Computed values

[MS2] LuMnO₃ (lutetium manganite) (P6₃cm): elastic modulus C33 = 363 GPa, elastic modulus C44 = 102 GPa, elastic modulus C66 = 58.2 GPa
[optB86b-vdW] Pd₂ZrGa (Fm3̄m): lattice parameter a = 6.413 angstrom [expt.: a = 6.375 Å (polycrystal, powder XRD)]
[HSEsol] monoclinic zirconium oxide (P2₁/c): average volume per atom = 11 Å³/atom [expt.: volume = 11.88 Å³/atom (diffraction)]
[r²SCAN] beta-nickel monosulfide: enthalpy of formation = -0.5 eV per atom [expt.: formation enthalpy = -82 kJ/mol (millerite, 298.15 K)]
[vdW-DF-cx] cubic calcium fluoride: bulk modulus B0 = 83 GPa [expt.: bulk modulus = 82.71 GPa (single crystal)]
[vdW-DF2] α-iron sesquioxide: enthalpy of formation = -1.6 eV per atom [expt.: formation enthalpy = -821.3 kJ/mol (α, 298 K)]
[PBE] 2H-tungsten diselenide: calculated electronic band gap = 1.5 eV [expt.: band gap = 1.25 eV (an indirect gap, at an unstated temperature)]
[vdW-DF3-opt2] EuZn₂P₂ (P3̄m1): lattice parameter a = 4.055 angstrom, unit-cell edge length c = 6.786 angstrom [expt.: a = 4.087 Å (trigonal CaAl2Si2-type, experimental lattice parameter from earlier work)]
[AM05, Reuss's bound, as under hydrostatic pressure] dwornikite (NiSO₄·H₂O): bulk modulus B0 = 60 GPa [expt.: bulk modulus = 60 GPa (monoclinic kieserite type (alpha), high-pressure crystallography)]
[r2SCAN+D3] AlTi₄N₃ (P6₃/mmc): G (polycrystalline average) = 170 GPa, Young's modulus (isotropic average) = 405 GPa, isotropic Poisson ratio ν = 0.193, elastic modulus C11 = 450 GPa, elastic modulus C12 = 111 GPa, elastic modulus C13 = 113 GPa [expt.: shear modulus = 127 GPa (polycrystal, under 1 vol% TiN), Young's modulus = 310 GPa, Poisson's ratio = 0.22 (polycrystal, 295 K, ultrasonic pulse-echo)]
[vdW-DF-cx] perovskite barium zirconium sulfide (Pnma): average volume per atom = 24 Å³/atom
[r2SCAN+rVV10, corrected for spin-orbit coupling] Heusler Cu₂NiSn: enthalpy of formation = 0.1 eV per atom [expt.: Cu2NiSn (alloy, Fm-3m): formation enthalpy = -56.39 kJ/mol (298 K, tin solution drop calorimetry)]